La2CoMnO6 (space group C2/m) | r2SCAN meta-GGA (remark: with a line 85% as strong at 553 cm⁻¹) | strongest IR peak position 414 cm⁻¹
orthorhombic GeSe | r2SCAN+D4 | strongest IR peak position 166 cm⁻¹ | IIR of the most intense line 211 km/mol per formula unit | total IR intensity per unit volume 10.81 km/mol per Å³ | strength of the most intense infrared absorption line normalised to the summed strength of all lines 41 % | ω_max(Γ) without LO-TO splitting 238 cm⁻¹ [experimental value: GeSe (gamma, hexagonal layered, P63mc): highest zone-centre phonon = 269 cm⁻¹ (Raman spectroscopy)]
Cu2ZnSiSeS3 (space group Cm) | r2SCAN meta-GGA (remark: with a line 96% as strong at 490 cm⁻¹) | strongest IR peak position 464 cm⁻¹
triclinic Ca2Cu(PO4)2 (space group P-1) | r2SCAN+U+rVV10 (remark: with a line 88% as strong at 1033 cm⁻¹) | strongest IR peak position 996 cm⁻¹